- Li8Ga (space group I4/mmm), (310) surface: r2SCAN (remark: perhaps lowered by a distortion) surface energy 0.52 J/m²
- hexagonal CoNi$_5$ (space group P$\bar{6}$m2): r2SCAN density 9.23 g/cm³, energy above competing phases 34 meV/atom, cohesive energy 4.64 eV/atom, states at Fermi level 1.21 per eV per atom
- Hf5ZrS8 (space group Pm): r2SCAN volume 19.1 Å³ per atom
- monoclinic BiAl(BO3)2 (space group No. 5): r2SCAN+rVV10 volume 12.2 Å³ per atom
- tetragonal BaAl$_2$Te$_4$ (space group P4/nbm): r2SCAN+rVV10 shear modulus 16 GPa, Young's modulus 40 GPa
- triclinic TcSi$_{23}$O$_{44}$(BO$_3$) (space group P1), pH: 7: a Pourbaix diagram (r2SCAN, with tabulated energies of ions and oxides) driving force to decompose in water at pH 7 and 1.23 V 0.24 eV per atom, share of its atoms other than O and H that dissolve or leave as gas at pH 7 and 1.23 V 100 %, volume of the solids with oxygen that it turns into at pH 7 and 1.23 V, over its own 0.0
- ThTe4 (space group P4/mcc): r2SCAN+rVV10 formation energy -0.81 eV per atom
- Y2CoP (space group P63/mmc): r2SCAN formation energy -0.83 eV per atom
- rhombohedral K$_8$H$_3$O (space group R$\bar{3}$m): r2SCAN+rVV10 largest atomic moment 0.01 μB, magnetisation 0.01 T, size of the spin polarisation at Fermi level 20 %
- rhombohedral Cu$_2$ReCl$_6$ (space group R$\bar{3}$), (0001) face, slab: large: r2SCAN adsorption energy of CO by r2SCAN -0.74 eV
- Be3MoN4 (space group Pmn21), (230) surface: r2SCAN surface energy 1.09 J/m²
- NaTlCu12Al16Th2O48 (space group Cmmm), (010) surface: r2SCAN surface energy 2.17 J/m²